Computed values

Compound; Symmetry; Case; expt.; Functional; Volume [Å^3/atom]
BiMnO(AsO₄); C2/c, no. 15; -; -; r2SCAN+U; 13.6
Ag₂ReO₄; P3m1, no. 156; -; -; DFT (PBEsol); 18.4
CrAt3; P-31c; -; -; r2SCAN+rVV10; 37.1
RbMn₂ScS₄; Cmme, no. 67; -; -; r2SCAN+rVV10; 27.7
olivine CoPO₄; -; -; -; r2SCAN meta-GGA; 10.9
LaCoB; P4/nmm, no. 129; -; -; r2SCAN+rVV10; 17.8
NaLuPb; P6₃/mmc, no. 194; -; -; r2SCAN meta-GGA; 25.9
NiS2; P21/c; no spin; NiS2 (Pa-3): volume 15.24 Å³/atom (135 K, diffraction); r2SCAN+rVV10; 16.5
Rb₂CdTcBr₆; Fm-3m, no. 225; -; -; r2SCAN meta-GGA; 33.4
CoTaTe; R-3m; -; -; r2SCAN+rVV10; 21.4
CoI2; Pna21; -; -; r2SCAN+U+rVV10; 36.2
Si₂O₃(OH)₂·3H₂O; P1, no. 1; -; -; r2SCAN+rVV10; 10.8
Ti₂VH₇; P-3m1, no. 164; -; -; DFT (PBEsol); 6.1
BaGeS₃; P2₁/c, no. 14; -; -; r2SCAN+rVV10; 26.3
Ba₂ZnP₂; Ibam, no. 72; -; -; rev-vdW-DF2; 28.1
Li₄TeCl₂; I4₁/a, no. 88; -; -; DFT (PBE); 20.8
Cs₃NiO₂(O₂)₂; Imma, no. 74; -; -; r2SCAN+U; 23.3
W₂CoNiSi₂; Ama2, no. 40; without spin polarization; -; r2SCAN meta-GGA; 12.1
CuWO₄; P2₁, no. 4; -; CuWO4 (P-1): volume 11.10 Å³/atom (diffraction); r2SCAN meta-GGA; 11.4
Nd₃(OH)₉·4H₂O; Pm, no. 6; -; -; r2SCAN+rVV10; 8.5
Fe2CrVO6; R3; -; -; r2SCAN meta-GGA; 9.9
L12-ordered CoPd₃; -; -; -; DFT (PBE); 14.4
KLu₃O₅; Cmcm, no. 63; -; -; DFT (PBE); 14.9
CsLiSn2S5; P1; -; -; r2SCAN meta-GGA; 29.1